DFT results

Sc2Se2Te (Immm) by evGW@r²SCAN => calculated band gap 2.2 eV
NaCaLuH6 (P-6), at 10 GPa by r²SCAN+rVV10 => calculated band gap 3.6 eV
Sr2Bi2O7 (Imma), under uniaxial strain of -0.8% in the [001] direction by hybrid DFT (HSE06) => calculated band gap 1.8 eV
ZnInAsSe (R3m), -1% (0001) biaxial strain by hybrid DFT (HSE06) => calculated band gap 1.0 eV
MgCoGe (P4/nmm), +0.75% biaxial strain in the (001) plane by DFT-PBEsol => calculated band gap 0.0 eV
Cu2SnTe3 (Imm2) by r²SCAN-L => calculated band gap 0.0 eV
SrNi2Si2 (I4/mmm) by HSE12s => calculated band gap 0.0 eV
boron tribromide (BBr3) (P63/m), P = 1 GPa by GLLB-SC => calculated band gap 6.1 eV
In3PAsSb (C2221) by PBE0+SOC => calculated band gap 1.0 eV
barium aluminum tantalate (Ba2AlTaO6) (Fm-3m) by HSEsol => calculated band gap 5.2 eV
In5SnBi3Te (P1) by optB86b-vdW => calculated band gap 0.0 eV
Hf3PbO8 (Immm), -2% (001) biaxial strain by rev-vdW-DF2 => calculated band gap 1.5 eV
InGaAlAs3 (C2221) by DD-PBE0+SOC => calculated band gap 1.0 eV
LiScSn2O6 (R3), under uniaxial strain of -1.2% in the [0001] direction by DFT (LDA) => calculated band gap 2.8 eV
ordered In0.25Al0.75As (I4/mmm) by DFT (r2SCAN) => calculated band gap 0.0 eV
ScAu4Al (F-43m) by hybrid DFT (HSE06) => calculated band gap 0.0 eV
TiIrGe (P-6m2), under uniaxial strain of -0.75% in the [0001] direction by r²SCAN+SOC => calculated band gap 0.0 eV; vs lab value: unstrained TiIrGe (Pnma): band gap = 0 eV (a metal, no gap)
In2GaBAs4 (Pmm2) by evGW0@r²SCAN => calculated band gap 0.5 eV
Rb2SrCaAs2 (P-4m2) by hybrid DFT (HSE06) => calculated band gap 1.7 eV
CdAlSbSe (R3m), -1% biaxial strain in the (0001) plane by hybrid DFT (HSE06) => calculated band gap 1.2 eV
Cu2InGaO4 (P2/m) by LDA+U => calculated band gap 1.0 eV
V2WIn (P4/mmm) by hybrid DFT (HSE06) => calculated band gap 0.0 eV
BeHg3S4 (P-43m) by hybrid DFT (HSE06) => calculated band gap 1.4 eV
MgZn2S3 (I-4m2) by SCAN => calculated band gap 3.0 eV
GeSi2 (I-4m2) by GFN1-xTB (tight binding) => calculated band gap 0.4 eV
MnNi5 (Cmmm), +3.38% [100]/[010] shear strain by hybrid DFT (HSE06) => calculated band gap 0.0 eV
scheelite-type barium tungstate, P = 3 GPa by optPBE-vdW => calculated band gap 4.6 eV
LaAu2ZnGa (I-4m2), keeping the SrAu2ZnGa lattice by hybrid DFT (HSE06) => calculated band gap 0.0 eV
Rb4TeSeS4 (Cm) by DFT (r2SCAN) => calculated band gap 1.4 eV
Sc3NiCu2 (Cmmm) by AM05 => calculated band gap 0.0 eV
monoclinic copper germanium sulfide by GLLB-SC => calculated band gap 1.0 eV; vs lab value: band gap = 1.65 eV (powder, 295 K, quantum-efficiency edge)
Al2STe2 (Imm2) by HISS => calculated band gap 3.6 eV